DFT results

r2SCAN+rVV10+SOC gives Ag2InGa [P4/mmm] a density of states N(E) averaged over approximately EF ± 0.2 eV of 0.312 states/eV per atom. LDA predicts that tetragonal Co2YSi2 [No. 139] has a density of states N(E) averaged over approximately EF ± 0.2 eV of 0.570 states/eV per atom. LDA gives rhombohedral TiNaSe2 [No. 166] a density of states N(E) averaged over approximately EF ± 0.2 eV of 0.658 states/eV per atom, a ⟨vF⟩ of 2.944 10⁵ m/s and a maximum spin magnetic moment on a single atom of 0.000 μB. PET-OMat-S (machine-learned potential) gives AlNbC2 [P3m1] (remark: doubtful) a polycrystalline shear modulus in the Voigt-Reuss-Hill approximation of 88.37 GPa, a Young's modulus (Voigt–Reuss–Hill average) of 230.4 GPa, a C11 of 313.6 GPa, a C12 of 195.7 GPa, a C13 of 96.10 GPa and a C33 of 357.9 GPa. PBEsol gives CsCl-type caesium iodide [No. 221] a cell length a of 4.513 Å, a ρ of 4.694 g/cc, an average distance from each atom to its closest neighbor of 3.908 Å and an average nearest-neighbor distance around Cs (CN = 8) of 3.908 Å. Experiment gives CsI (Pm-3m) a = 4.562 Å (CsCl structure, x-ray diffraction) and a density of 4.51 g/cm³ (CsCl type). LDA gives cristobalite-like boron orthophosphate (ε_biax = +1.5% in the (001) plane, all other strains zero) (remark: doubtful) a direction-averaged hole mass mh (harmonic mean) of 3.525 m_e. PBEsol gives Sr2HgN2 [I4/mmm] a bulk modulus B of 69 GPa. GFN1-xTB (tight binding) gives zinc-blende aluminium arsenide (external pressure of 4 GPa) a cell volume per atom of 21 Å3/atom. In the lab, AlAs (F-43m) at ambient pressure shows a volume of 22.67 Å³/atom (diffraction).